First-principles data

We ran DFT-HSE06 on LiCd2SbI2 (space group I-4m2) and found that its theoretical least direct gap is 1.91 eV.
When rhombohedral BaGaH₄F (space group R3, rhombohedral) is calculated with DFT-HSE06, the theoretical least direct gap is 6.12 eV.
When LiAlH4 (space group Cmmm) is calculated with DFT-HSE06, the theoretical least direct gap is 4.98 eV.
We ran DFT-HSE06 on stishovite (SiO₂) and found that its theoretical least direct gap is 7.66 eV. Experiment gives it an optical gap of 8.75 eV (single crystal, 290 K, optical absorption threshold).
When monoclinic Ca₂InS₂Cl₃ (space group C2/m, monoclinic) is calculated with DFT-r2SCAN, the theoretical least direct gap is 2.35 eV.
We ran DFT-HSE06 on monoclinic K₃H₅P₄O₁₄ (space group C2/c, monoclinic) and found that its theoretical least direct gap is 7.39 eV.
We ran DFT-HSE06 on orthorhombic BiO(IO₃) (space group Pca2₁, orthorhombic) and found that its theoretical least direct gap is 3.87 eV and its theoretical band gap with spin-orbit coupling is 3.35 eV. As measured, it has an optical gap of 3.2 eV (powder, indirect, hydrothermal 24 h, 30 nm crystallites, diffuse reflectance Tauc plot).
We ran r2SCANh on orthorhombic ScTeCl (space group Pmmn, orthorhombic) and found that its theoretical least direct gap is 1.52 eV and its density is 3.85 g/cm³.